{"compound": "cubic Mg₂Si", "method": "PBEsol", "remark": "without LO-TO splitting", "highest Γ-point phonon frequency [1/cm]": 282, "lab value": "highest zone-centre phonon 267 cm⁻¹ (at 300 K)"}
{"compound": "SrBa₂NAs", "space_group": "P4/mmm, #123", "method": "PBEsol", "remark": "without LO-TO splitting", "highest Γ-point phonon frequency [1/cm]": 164}
{"compound": "ordered Ge₀.₆Si₀.₄", "space_group": "R3̄m, #166", "system": "+1.5% (0001) biaxial strain", "method": "GFN1-xTB (tight binding)", "remark": "without LO-TO splitting", "highest Γ-point phonon frequency [1/cm]": 400}
{"compound": "SnPS₃", "space_group": "R3̄, #148", "method": "LDA", "remark": "without LO-TO splitting", "highest Γ-point phonon frequency [1/cm]": 553}
{"compound": "Rb₃AsSe₄", "space_group": "I4̄3m, #217", "method": "PET-OMAD-S (machine-learned potential)", "remark": "without LO-TO splitting", "highest Γ-point phonon frequency [1/cm]": 268}
{"compound": "TaMo5", "space_group": "P2/m", "system": "+2% uniaxial strain along [100], other dimensions held", "method": "CHGNet 0.3.0 (machine-learned potential)", "remark": "without LO-TO splitting", "highest Γ-point phonon frequency [1/cm]": 139}
{"compound": "Cd₃Se₂Te", "space_group": "I4̄m2, #119", "method": "PBEsol", "remark": "without LO-TO splitting", "highest Γ-point phonon frequency [1/cm]": 179}
{"compound": "Cs3Au3P2", "space_group": "R-3m", "system": "+2.25% uniaxial strain along [11-20]", "method": "rev-vdW-DF2", "remark": "without LO-TO splitting", "highest Γ-point phonon frequency [1/cm]": 303}
{"compound": "Sc2RuCd2", "space_group": "I4/mmm", "system": "on the lattice of Sc2RuZn2", "method": "HSE06", "remark": "without LO-TO splitting", "highest Γ-point phonon frequency [1/cm]": 352}
{"compound": "BaIrBr6", "space_group": "R-3m", "method": "r2SCAN", "remark": "without LO-TO splitting", "highest Γ-point phonon frequency [1/cm]": 225}
{"compound": "SbBP₂", "space_group": "P3m1, #156", "method": "HSEsol", "remark": "without LO-TO splitting", "highest Γ-point phonon frequency [1/cm]": 703}
{"compound": "In₂BaO₄", "space_group": "Fd3̄m, #227", "system": "under 6 GPa pressure", "method": "r2SCAN", "remark": "without LO-TO splitting", "highest Γ-point phonon frequency [1/cm]": 630}